Calculated properties

RbSiH2 [C2, #5], +1% biaxial strain parallel to (100) | DFT (r2SCAN) (remark: without LO-TO splitting) | highest zone-center phonon frequency: 1937 cm⁻¹
indium orthovanadate-III, uniaxial strain ∥ [100]: +0.8% | DFT (r2SCAN) | lattice constant a: 5.791 Å | lattice constant b: 8.488 Å | lattice constant c: 6.625 Å | density: 4.686 g/cm³ | mean distance to the nearest neighbour: 1.777 Å | shortest distance from V to its first shell of neighbours: 1.658 Å [observed: InVO4 (Cmcm): a = 5.733, b = 8.501, c = 6.559 Å (powder XRD, on the paper's own axes); unstrained InVO4 (phase not stated): density 4.61 g/cm³ (crystalline phase)]
rock-salt indium(III) phosphide, +0.5% biaxial strain parallel to (110) | hybrid DFT (HSE06) | volume: 21 Å³ per atom [observed: unstrained InP (F-43m): volume 25.27 Å³/atom (diffraction)]
Li2ThSnSe4 [P2/m, #10] | DFT (PBEsol) | shear modulus (Hill average): 20.67 GPa | Young's modulus (Hill average): 52.94 GPa | Poisson's ratio (Hill average): 0.280 | longitudinal speed of sound in a polycrystal: 3.390 km/s | transverse speed of sound in a polycrystal: 1.873 km/s